{"formula": "ScCu3In2O6", "sg": "C2/m", "case": "ε_[010] = +1%, uniaxial", "xc": "DFT-PBEsol", "calculated min. direct gap [eV]": 1.370}
{"formula": "zinc-blende tin carbide", "case": "at 8 gigapascals", "xc": "DFT-PBEsol", "calculated min. direct gap [eV]": 0.912}
{"formula": "LiSbTe2", "sg": "P-3m1", "case": "ε_[0001] = -2%, uniaxial", "xc": "HSE06@PBE", "calculated min. direct gap [eV]": 0.997}
{"formula": "molybdenum diselenide", "case": "2D sheet, biaxial strain ε_∥ = +0.5%", "xc": "revPBE", "calculated min. direct gap [eV]": 1.322}
{"formula": "rock-salt KCl", "sg": "Fm-3m", "observed": "band gap = 8.4 eV (direct)", "xc": "SCAN", "calculated min. direct gap [eV]": 5.830}
{"formula": "scandium niobate", "sg": "P-4m2", "observed": "ScNbO4 (monoclinic wolframite-type, P2/c): band gap = 4.8 eV (powder, UV-vis diffuse reflectance)", "xc": "hybrid DFT (HSE06)", "calculated min. direct gap [eV]": 3.477}
{"formula": "Al4TeSe2S", "sg": "P3m1", "case": "under biaxial strain of -1.5% in the (0001) plane", "xc": "PBE+D2", "calculated min. direct gap [eV]": 1.294}
{"formula": "ordered AlSe0.75S0.25", "sg": "P3m1", "case": "constrained to the Ga4Se3S lattice", "xc": "DFT (LDA)", "calculated min. direct gap [eV]": 1.713}
{"formula": "Bi4Sb2Te5Se", "sg": "P3m1", "case": "+1% biaxial strain in the (0001) plane", "xc": "PBEsol+D3(BJ)", "remark": "doubtful: the gap is so narrow that the bands may be crossed or inverted", "calculated min. direct gap [eV]": 0.114}
{"formula": "Ta2NbVO10", "sg": "Pm", "case": "ε_[001] = +1.5%, uniaxial", "xc": "DFT-PBE", "calculated min. direct gap [eV]": 1.657}
{"formula": "MgZrS3", "sg": "P1", "xc": "GW (G₀W₀@PBE)", "calculated min. direct gap [eV]": 1.493}
{"formula": "ordered AlSe0.5S0.5", "case": "2D sheet", "xc": "r2SCAN+D4", "calculated min. direct gap [eV]": 2.421}
{"formula": "ordered In0.75Ga0.25P", "sg": "Cm", "observed": "In0.75Ga0.25P (P63mc): band gap = 1.6 eV (nanostructure, 10 K, photoluminescence assigned to band-to-band emission)", "xc": "hybrid DFT (HSE06)", "calculated min. direct gap [eV]": 1.590}
{"formula": "cadmium bromide", "case": "2D sheet, biaxial strain ε_∥ = +1.5%", "xc": "DFT (LDA)", "calculated min. direct gap [eV]": 2.967}
{"formula": "Sr2TiZrO6", "sg": "I4/m", "xc": "PBE0", "calculated min. direct gap [eV]": 4.842}
{"formula": "hafnium silicate", "sg": "I4_1/amd", "case": "under +1.12% shear between [100] and [001]", "xc": "DFT-PBE", "calculated min. direct gap [eV]": 5.647}
{"formula": "Ba3ZrTi2O9", "sg": "Cmm2", "case": "at 2.5 gigapascals", "xc": "DFT-PBEsol", "calculated min. direct gap [eV]": 2.393}
{"formula": "Y2ScBN4", "sg": "Cm", "xc": "rSCAN", "calculated min. direct gap [eV]": 2.236}
{"formula": "InGa2BN4", "sg": "P3m1", "xc": "B3LYP", "calculated min. direct gap [eV]": 2.484}
{"formula": "MgZnO2", "sg": "Pm", "observed": "MgZnO2 (alloy, P63mc): band gap = 4.5 eV (film)", "xc": "HSE06@PBE", "calculated min. direct gap [eV]": 4.002}
{"formula": "Y2Ni2BiSb", "sg": "R3m", "case": "under biaxial strain of +1.5% in the (0001) plane", "xc": "DFT-PBEsol", "remark": "doubtful: the gap is so narrow that the bands may be crossed or inverted", "calculated min. direct gap [eV]": 0.947}
{"formula": "cubic potassium tin iodide", "case": "constrained to the RbSnI3 lattice", "xc": "B3LYP", "calculated min. direct gap [eV]": 1.480}
{"formula": "RbNaSe", "sg": "F-43m", "xc": "SCAN", "calculated min. direct gap [eV]": 2.343}
{"formula": "h-boron nitride", "sg": "P6_3/mmc", "case": "ε_[1-100] = +1.5%, uniaxial", "observed": "BN (hexagonal layered, P63/mmc): smallest direct gap = 6.36 eV (film, 300 K, photocurrent excitation spectroscopy)", "xc": "PW91", "calculated min. direct gap [eV]": 3.503}